Calculated properties

Compound & Space group & Functional & Volume per atom [Å³/atom] & observed \\
\hline
Ni2Be2Al & I4/mmm & DFT-r2SCAN & 10 & - \\
CeS$_2$ & Fm$\bar{3}$m & DFT-r2SCAN & 24 & CeS2 (Pnma): volume 22.42 Å³/atom (diffraction) \\
Hg$_3$SbO$_2$F$_6$ & R$\bar{3}$m & r2SCAN+rVV10 & 16 & - \\
TaTe$_2$O$_6$Cl & R$\bar{3}$m & r2SCAN+rVV10 & 17 & - \\